Calculated properties

Calculations on tetragonal zinc difluoride with DFT (PBE) yield a mean atomic volume of 12.3 Å3/atom. In the lab, it shows a volume of 11.56 Å³/atom (293 K, diffraction).

With rigid-ion Morse (force field), we obtain for Mg2TiSiO6 (space group R3) (+1% [0001] uniaxial strain) a ΔE vs. the undeformed cell of 0.807 meV/atom and a longitudinal stress in uniaxial tension (+) or compression (−) of 2.645 GPa.